ordered WSe1.25Te0.75 (#6), neutral W-on-Te antisite defect (site 2 of 3), cell size N_atoms = 24 by rev-vdW-DF2 -> mean outward shift of the defect site's first shell of neighbours -0.217 Å, largest shift of a host atom 0.266 Å
B2 TiOs, neutral vacant Ti site, Os-rich environment, 32 atoms per supercell by GGA-PBEsol -> formation energy 3.63 eV
trigonal Te (0001) surface (#152), 11.9 Å thick film by LAK -> ionization potential 5.13 eV [lab value: Te (P3121): ionisation energy 4.9 eV (photoemission threshold)]
α-SnO (P4/nmm) by DFT-LDA -> volume 16.6 Å³ per atom [lab value: volume 17.48 Å³/atom (diffraction)]